Calculated properties

RPBE run on ordered Zr0.25Ti0.75N [Pm-3m, cubic], uniaxial strain ε = -1% along [001] finished: volume = 10.5 Å³ per atom
PBEsol+D3(BJ) run on Sn2CTe6 [C222] finished: volume = 39.8 Å³ per atom
PET-OMAD-S (machine-learned potential) run on ordered Hf0.5Zr0.5O2 [P21/m, monoclinic] finished: volume = 20.6 Å³ per atom
Buckingham (force field) run on TiO2-II [Pbcn], -0.5% uniaxial strain along [001] finished: volume = 10.0 Å³ per atom [lab value: unstrained TiO2 (P42/mnm): volume 10.39 Å³/atom (300 K, diffraction)]
GFN1-xTB (tight binding) run on InAl3P4 [Pm], at 1.5 GPa finished: volume = 22.2 Å³ per atom
DFT (PBEsol) run on Li3Ti8O16 [P-4m2, tetragonal], uniaxial strain ε = -1.5% along [001] finished: volume = 10.7 Å³ per atom
PET-OMAD-S (machine-learned potential) run on Hf3ZrO8 [Amm2], -0.5% uniaxial strain along [001] finished: volume = 10.9 Å³ per atom
PET-OMat-S (machine-learned potential) run on ordered Fe2Sb0.5As0.5 [P4mm, tetragonal], biaxially strained by -3.6% in the (110) plane finished: volume = 14.3 Å³ per atom
PET-OMAD-S (machine-learned potential) run on NbTe4 [P4/mcc, tetragonal] finished: volume = 28.7 Å³ per atom [lab value: volume 28.88 Å³/atom (diffraction)]
DFT-LDA run on ReO3-type FeF3 [Pm-3m, cubic], biaxially strained by +0.8% in the (001) plane finished: volume = 13.9 Å³ per atom [lab value: unstrained FeF3 (R-3c): volume 12.98 Å³/atom (diffraction)]
rev-vdW-DF2 run on moncheite (PtTe2), biaxially strained by +1% in the (10-10) plane finished: volume = 26.3 Å³ per atom [lab value: unstrained PtTe2 (P-3m1): volume 24.43 Å³/atom (diffraction)]
DFT (PBEsol) run on Si [I4/mmm, tetragonal] finished: volume = 14.2 Å³ per atom [lab value: Si (Fd-3m): volume 20.02 Å³/atom (diffraction)]